Computed values

Within HSE06, S-site Sb (SbS) in Mg5SSe4 (Immm) (on 1 of 7 sublattice sites) is found to have a cell parameter a of 3.862 angstrom, a unit-cell edge length b of 5.437 angstrom, a lattice constant c of 19.13 angstrom, a mean dopant–neighbour distance over the 6 closest atoms of 2.856 angstrom and a relative change in mean atomic volume of 1.341 %.

Si-site Sb (SbSi) in Sn3Si3N8 (P-6) (on 1 of 6 sublattice sites) was studied in r2SCAN, where its cell parameter a equals 8.310 angstrom, its lattice constant c equals 3.236 angstrom, its mean dopant–neighbour distance over the 4 closest atoms equals 2.036 angstrom and its relative change in mean atomic volume equals 4.913 %.

Cu-site Zn (ZnCu) (5-fold site) in CaCu2As2 (Cmme) (on 1 of 12 sublattice sites) was studied in r2SCAN, where its cell parameter a equals 5.918 angstrom, its unit-cell edge length b equals 5.926 angstrom, its lattice constant c equals 10.16 angstrom, its mean dopant–neighbour distance over the 5 closest atoms equals 2.521 angstrom and its relative change in mean atomic volume equals 1.227 %.

Ge2Si (P-3m1) was studied in r2SCAN, where its cell parameter a equals 3.954 angstrom and its lattice constant c equals 9.681 angstrom.

Within r2SCAN, Cr-site Sn (SnCr) in Na2ScCrO4 (P2/m) (on 1 of 4 sublattice sites) is found to have a cell parameter a of 5.370 angstrom, a unit-cell edge length b of 3.125 angstrom, a lattice constant c of 5.678 angstrom, a mean dopant–neighbour distance over the 6 closest atoms of 2.218 angstrom and a relative change in mean atomic volume of 3.717 %.

Mg-site Sn (SnMg) in MgSiO3 post-perovskite (Cmcm) (on 1 of 6 sublattice sites) was studied in HSE06, where its cell parameter a equals 2.723 angstrom, its unit-cell edge length b equals 9.384 angstrom, its lattice constant c equals 6.753 angstrom, its mean dopant–neighbour distance over the 8 closest atoms equals 2.353 angstrom and its relative change in mean atomic volume equals 6.768 %.

Within r2SCAN, Sr4Fe4O11 (Cmmm) (remark: not the ground state) is found to have a cell parameter a of 7.664 angstrom, a unit-cell edge length b of 10.95 angstrom and a lattice constant c of 5.460 angstrom. Experiment gives it a = 7.702, b = 10.974, c = 5.473 Å (diffraction, on the paper's own axes).

Au substituting for Rh (site 1 of 3) in La2Rh5B4 (Fmmm) (1 in 15) was studied in r2SCAN, where its cell parameter a equals 5.535 angstrom, its unit-cell edge length b equals 10.18 angstrom, its lattice constant c equals 11.29 angstrom, its mean dopant–neighbour distance over the 4 closest atoms equals 2.265 angstrom and its relative change in mean atomic volume equals 1.319 %.

Rb substituting for Cs in Cs2SrCdAs2 (P-4m2) (1 in 8) was studied in r2SCAN, where its cell parameter a equals 5.011 angstrom, its lattice constant c equals 8.523 angstrom, its mean dopant–neighbour distance over the 13 closest atoms equals 3.982 angstrom and its relative change in mean atomic volume equals -0.701 %.

Within r2SCAN, Hg-site Li (LiHg) in zincblende HgSe (6.25% Li doping) is found to have a cell parameter a of 6.153 angstrom, a mean dopant–neighbour distance over the 4 closest atoms of 2.534 angstrom and a relative change in mean atomic volume of -1.879 %.

As-site Sn (SnAs) (next to 4 In) in In3AlAs2Sb2 (Pmm2) (on 1 of 8 sublattice sites) was studied in r2SCAN, where its cell parameter a equals 4.416 angstrom, its unit-cell edge length b equals 4.403 angstrom, its lattice constant c equals 12.59 angstrom, its mean dopant–neighbour distance over the 4 closest atoms equals 2.772 angstrom and its relative change in mean atomic volume equals 1.370 %.

Within r2SCAN, Ga5Al2As5Sb2 (P1) is found to have a cell parameter a of 4.109 angstrom, a unit-cell edge length b of 9.177 angstrom and a lattice constant c of 10.05 angstrom.